Calculated properties

1. Zn3SiSe2F6 [P-3m1]: r2SCAN+D3(BJ) enthalpy of formation -2.08 eV atom⁻¹
2. zinc selenide [P63mc], under uniaxial strain of -2.4% in the [11-20] direction: HSE06 hybrid DFT calculated smallest direct gap 2.429 eV [lab value: ZnSe (F-43m): band gap = 2.7 eV (p-type)]
3. Mn6FeInO2 [Fm-3m], -2.4% (001) biaxial strain: SevenNet-0 (machine-learned potential) E(ε) − E(0) 13.93 meV per atom, average of the two in-plane principal stresses (tension taken as positive) -5.755 GPa
4. Ru2VO6 [P-421m]: HSE06 hybrid DFT (remark: doubtful: it includes the strain energy of another functional's geometry) enthalpy of formation -1.45 eV atom⁻¹
5. Y2OIBr [C2/m]: r2SCAN+D3(BJ) volume per atom 27.4 Å3/atom
6. Ag2CdGeTe4 [I-42m], uniaxial ε_[100] = -4.5%, ε⊥ = 0: HSE06 hybrid DFT calculated smallest direct gap 0.550 eV
7. Pb3Si13 [R3m], under uniaxial strain of +1.5% in the [0001] direction: MS0 electronic density of states near the Fermi level (within about 0.4 eV) 0.121 states/eV per atom
8. SrPbHf2O6 [Pmma], Pmma-type order, 67% pairs of dissimilar atoms: r2SCAN meta-GGA volume per atom 13.7 Å3/atom
9. MnP-type MoAs [Pnma], +1% biaxial strain in the (001) plane: r2SCAN meta-GGA maximum first-shell Mo–neighbour separation r_max 2.685 Å, lattice strain perpendicular to the (001) planes -0.871 %
10. titanium [R-3m]: PBEsol+DMFT calculated bandgap 0.00 eV [lab value: Ti (hexagonal): band gap = 0 eV (a metal, no gap)]
11. Cs4Ag2PAs [Amm2]: HSE06 hybrid DFT enthalpy of formation -0.37 eV atom⁻¹
12. BTe [Fmm2], +1.12% [010]/[100] shear strain: TASK (remark: doubtful) mh* (harmonic average over directions) 0.262 m_0
13. BaHgAsF [P4/nmm], external pressure of 3 GPa: r2SCAN meta-GGA (remark: doubtful) c-axis length 9.010 Å
14. C5H5N3O [P-1], external pressure of 2 GPa: rVV10 volume per atom 8.5 Å3/atom [lab value: C5H5N3O (P-1) at ambient pressure: volume = 9.62 Å³/atom (122 K, diffraction)]
15. BeMg3S2Se2 [R3m]: r2SCAN meta-GGA arithmetic mean of the Voigt and Reuss shear moduli 22.36 GPa, aggregate Young's modulus Y (VRH) 59.72 GPa, stiffness matrix element C11 94.08 GPa, stiffness matrix element C12 43.09 GPa, stiffness matrix element C13 38.45 GPa
16. SnZn4Se5 [I-4m2]: DFT (PBEsol) volume per atom 24.8 Å3/atom
17. TiSnN2H2 [P4mm]: r2SCAN meta-GGA volume per atom 10.7 Å3/atom
18. NaLiCuF6 [P-31c]: BLYP spin polarization near the Fermi level 80.47 %, largest local spin magnetic moment μ_spin 0.477 Bohr magnetons
19. NaLuTe2 [R-3m]: HSE06 hybrid DFT calculated bandgap 1.95 eV
20. tetragonal calcium titanate, -3% (001) biaxial strain: r2SCAN meta-GGA calculated smallest direct gap 2.778 eV [lab value: unstrained CaTiO3 (orthorhombic perovskite, Pnma): smallest direct gap = 3.5 eV (Gamma-Gamma, approximate)]
21. Pt2Pd5 [C2/m], -1% (001) biaxial strain: WC calculated bandgap 0.00 eV
22. γ-zirconium monohydride [P42/mmc], +1.6% (001) biaxial strain: rSCAN (remark: doubtful) avg. Fermi velocity vF 3.426 10⁵ m/s
23. ScGa2AlN4 [Pmm2]: r2SCAN+rVV10 (remark: doubtful: it includes the strain energy of another functional's geometry) enthalpy of formation -1.22 eV atom⁻¹
24. sphalerite-type cadmium selenide: Stillinger-Weber (force field) volume per atom 27.7 Å3/atom [lab value: CdSe (P63mc): volume = 28.05 Å³/atom (diffraction)]
25. B2 NiTi, external pressure of 16 GPa: DFT (PBEsol) bulk modulus B 239 GPa [lab value: NiTi (B2, Pm-3m) at ambient pressure: bulk modulus = 140 GPa]
26. MnAl2 [P4/mmm]: optPBE-vdW enthalpy of formation -0.24 eV atom⁻¹
27. Fe2Ir5Si [Pbam]: HSE06 hybrid DFT (remark: not the ground state) calculated bandgap 0.00 eV
28. Zr5Se4 [I4/m], +2% uniaxial strain along [110], other dimensions held: PET-MAD-S 1.6 (machine-learned potential) E(ε) − E(0) 3.609 meV per atom, uniaxial stress (tension positive) 2.530 GPa
29. ordered Mg0.25Hg0.75Te [P-43m]: DFT (PBEsol) arithmetic mean of the Voigt and Reuss shear moduli 12.93 GPa, aggregate Young's modulus Y (VRH) 35.04 GPa, stiffness matrix element C11 50.44 GPa, stiffness matrix element C12 35.16 GPa, stiffness matrix element C44 18.39 GPa, polycrystalline Poisson's ratio ν (Hill average) 0.355
30. PdPtTe4 [Pca21]: MACE-MPA-0 (machine-learned potential) volume per atom 25.1 Å3/atom
31. Ti2SnPtS8 [P2/m], -1% (001) biaxial strain: GFN1-xTB (tight binding) (remark: doubtful: it relaxed to a cell whose proportions differ from the given one's by over 8%) volume per atom 16.4 Å3/atom
32. Pt3Ni4Cu [I4/mmm], external pressure of 10 GPa: DFT (PBEsol) magnetic moment 0.31 μ_B/atom